LaSbS3 (Pnma) was studied in DD-RSH-CAM with spin-orbit coupling, where its theoretical Eg equals 1.89 eV.
Within r2SCANh, rubidium tetratitanate (C2/m) is found to have a theoretical Eg of 4.51 eV.
Within HSE06 hybrid DFT, LiBaSbS3 (Pbam) is found to have a theoretical Eg of 2.76 eV.
Within DD-r2SCANH with spin-orbit coupling, MgZnO2 (I-42d) is found to have a theoretical Eg of 5.20 eV. Experiment gives Mg0.5Zn0.5O (alloy) a band gap of 4.5 eV (film).
pyrite-type GeN2 was studied in DD-RSH-CAM with spin-orbit coupling, where its theoretical Eg equals 3.99 eV.
Within HSE06 hybrid DFT, NbAs3O8 (Pc) is found to have a theoretical Eg of 3.33 eV.
Tl4PbTe3 (I4/mcm) was studied in r2SCANh, where its theoretical Eg equals 0.75 eV. In the lab, Tl4PbTe3 (I4/mcm) shows a band gap of 0.19 eV (tetragonal, single crystal, ellipsometry / UV-vis diffuse reflectance).
Within r2SCAN+rVV10, Rb2AgTbCl6 (Fm-3m) (remark: 4f levels left out) is found to have a theoretical Eg of 4.14 eV.
magnesium tetraphosphide (P21/c) was studied in HSEsol, where its theoretical Eg equals 1.05 eV.
silver aluminum telluride (I-42d) was studied in HSE06 hybrid DFT, where its theoretical Eg equals 2.12 eV. Experiment gives it a band gap of 2.27 eV (chalcopyrite, direct).
Tl2MnCl4 (P21/m) was studied in HSE06 hybrid DFT, where its theoretical Eg equals 4.35 eV.
Within DD-r2SCANH with spin-orbit coupling, BiTiNbO6 (P1) is found to have a theoretical Eg of 3.87 eV.
SnB2O3F2 (P31m) was studied in HSE06 hybrid DFT, where its theoretical Eg equals 5.77 eV. Experiment gives it a band gap of 5.1 eV (powder, UV-vis reflectance).
Within HSE06 hybrid DFT, BaTa2O3(PO4)2 (R-3c) is found to have a theoretical Eg of 4.97 eV.
MgInAlSe4 (I-4) was studied in HSE06 hybrid DFT, where its theoretical Eg equals 2.89 eV.
T2-MgAl2C2 (P-3m1) was studied in an optimally tuned hybrid, where its theoretical Eg equals 2.63 eV.
CaMg2UN4 (I4/mmm) was studied in r2SCAN meta-GGA, where its theoretical Eg equals 1.32 eV.
Within r2SCAN meta-GGA, LuFe6Sn6 (P6/mmm) is found to have a theoretical Eg of 0.00 eV.
Cs2Cd3Te4 (Ibam) was studied in r2SCAN+rVV10, where its theoretical Eg equals 2.17 eV. Experiment gives it a band gap of 2.45 eV (direct).
InAl2P3 (Cc) was studied in DD-r2SCANH with spin-orbit coupling, where its theoretical Eg equals 2.51 eV.
B3 calcium selenide was studied in DD-RSH-CAM with spin-orbit coupling, where its theoretical Eg equals 5.10 eV. In experiments on CaSe (NaCl structure, Fm-3m), the band gap is 3.85 eV (2 K, indirect, X-Gamma).
Within r2SCAN meta-GGA, Sr3Au4Sn4 (Immm) is found to have a theoretical Eg of 0.00 eV.
Within HSE06 hybrid DFT, beryllium diphosphide (C2/c) is found to have a theoretical Eg of 1.55 eV.
Within r2SCAN meta-GGA, HgCd2Te3 (Cmc21) is found to have a theoretical Eg of 0.64 eV.